Calculated properties

HISS+SOC run on Zr3Ti3Sn2Ga (P-62m, #189) finished: V/N = 19.8 Å³ per atom
HSE06 run on Fe3GaC2 (P6_3/mmc, #194) (remark: doubtful) finished: V/N = 10.1 Å³ per atom
r²SCAN run on HfZnGa (P63/mmc) finished: V/N = 16.6 Å³ per atom
PBEsol run on KBe2BO3F2 (R32, #155) finished: V/N = 11.8 Å³ per atom [experiment: volume = 11.78 Å³/atom (diffraction)]